Simulation summary

HSE06@PBE gives Ga3 In1 O6 (space group R3, No. 146) a calculated electronic band gap of 3.39 eV. When (In0.25Ga0.75)2O3 (alloy) is measured, the band gap is 4.55 eV (PLD film).
r2SCAN+D3(BJ) predicts that a 2D sheet of α-SnO (space group P4/nmm, No. 129) (N = 3 layers) has a calculated electronic band gap of 0.65 eV. In the lab, SnO (P4/nmm) shows an optical gap of 4.2 eV (nanostructure, 1 layer, electron energy-loss onset).
PBEsol+D3 gives a sheet of As2Se3 (space group P21/c) (1 layer) a calculated electronic band gap of 1.42 eV. Measurements on bulk As2Se3 (P21/c) find a band gap of 2.1 eV (crystalline).
PBE predicts that Ni2 Rh3 Y1 (space group Cmmm, No. 65) has a calculated electronic band gap of 0.00 eV.
HSE06@PBE predicts that the (0001) surface of alpha-quartz SiO2 (space group P3221) (5.5 Å film) has a calculated electronic band gap of 5.40 eV. As measured, bulk SiO2 (quartz, P3121) has a band gap of 9.0 eV (approximate).
HSE06 predicts that the (11-20) surface of NaGeN (space group P63mc) (9.3 Å film) has a calculated electronic band gap of 1.61 eV.
HSE06@PBE gives the (010) surface of CaMgF4 (space group Cmmm) (14.3 Å film) a calculated electronic band gap of 7.96 eV.
HSE06 gives Au4 Br3 Cl1 (space group Imm2, No. 44) a calculated electronic band gap of 2.50 eV.
HSE06@PBE gives the (110) surface of CsCl-type CsAu (space group Pm-3m) (9.3 Å film) a calculated electronic band gap of 1.74 eV. Experimentally, bulk CsAu (CsCl type, Pm-3m) has an optical gap of 2.6 eV (298 K).
PBE gives LiGeNbO5 (space group Pnma) a calculated electronic band gap of 3.53 eV.
HSE06 gives Al1 As1 Ga1 P1 (space group I2₁2₁2₁, No. 24) a calculated electronic band gap of 2.05 eV.
r2SCAN+rVV10 predicts that a 2D sheet of Ge1 S2 Se2 Sn1 (space group Pm, No. 6) (N = 2 layers) has a calculated electronic band gap of 0.44 eV.
PBEsol predicts that Cl12 Cs4 Li1 Na1 Sb2 (space group I4/mmm, No. 139) has a calculated electronic band gap of 1.02 eV.
LDA predicts that Ge2 O6 Ti1 (space group C2, No. 5) has a calculated electronic band gap of 4.06 eV.
mBJ gives S3 Se3 Th2 (space group Pm, No. 6) a calculated electronic band gap of 2.20 eV.
HSE06@PBE predicts that the (010) monoclinic HfO₂ surface (7.7 Å thick film) has a calculated electronic band gap of 3.35 eV. When bulk HfO2 (monoclinic, P21/c) is measured, the band gap is 5.7 eV.
PBE gives Al1 Sb1 (space group I-4m2, No. 119) a calculated electronic band gap of 0.00 eV. Experiment gives Al1 Sb1 (phase not stated) a band gap of 1.6 eV (indirect, conduction minimum near X).
rev-vdW-DF2 gives a 2D sheet of Al8 S3 Se3 Te2 (space group Cm, No. 8) (1-layer) a calculated electronic band gap of 1.37 eV.
PBEsol predicts that the (100) surface of MgCo3O4 (space group C2/m) (9.5 Å film) (remark: not the ground state) has a calculated electronic band gap of 0.00 eV.
HSE06@PBE predicts that the (11-20) surface of hexagonal diamond Si (space group P63/mmc) (3.8 Å film, hydrogen-capped) has a calculated electronic band gap of 3.84 eV. As measured, bulk Si (4-layer polytype, P63/mmc) has a band gap of 1.2 eV (optical transmission).
HSE06 predicts that anatase TiO₂ has a calculated electronic band gap of 3.55 eV. As measured, TiO2 (I41/amd) has a band gap of 3.2 eV (anatase, bulk value).
HSE06@PBE predicts that the (110) Br1 Cs2 I1 surface (space group P4/mmm, No. 123) (15.5 Å thick film) has a calculated electronic band gap of 4.57 eV.
HSE06@PBE predicts that Mg3ZnSn2O8 (space group R-3m) has a calculated electronic band gap of 2.99 eV.
PBEsol predicts that the (10-10) H6 Mg1 Sr2 surface (space group P-3m1, No. 164) (18.7 Å thick film) has a calculated electronic band gap of 1.64 eV.
vdW-DF-cx predicts that the (0001) Rb1 Sn3 surface (space group P6₃/mmc, No. 194) (5.4 Å thick film) has a calculated electronic band gap of 0.56 eV.
PBE gives As1 Ga6 P2 Sb3 (space group P31m, No. 157) a calculated electronic band gap of 0.00 eV.
PBE0@PBE predicts that Ge1 O4 Si1 (space group P2₁/c, No. 14) has a calculated electronic band gap of 5.73 eV.
HSE06@PBE predicts that the (001) Br1 S1 W1 surface (space group F-43m, No. 216) (15.1 Å thick film) has a calculated electronic band gap of 1.42 eV.
r2SCAN gives K2 P3 Pb1 (space group R-3m, No. 166) a calculated electronic band gap of 0.00 eV.
optB88-vdW gives a 2D sheet of Hf1 Se4 Ta1 (space group C2/m, No. 12) (N = 2 layers) a calculated electronic band gap of 0.00 eV.
PBEsol predicts that Zn₂SiO₄-II has a calculated electronic band gap of 2.71 eV. In the lab, Zn2SiO4 (willemite, R-3) shows a band gap of 5.4 eV.
HSE06 predicts that the (110) face of clausthalite (PbSe) (11.0 Å thick film) has a calculated electronic band gap of 0.59 eV. As measured, bulk PbSe (rocksalt, Fm-3m) has a band gap of 0.26 eV (direct).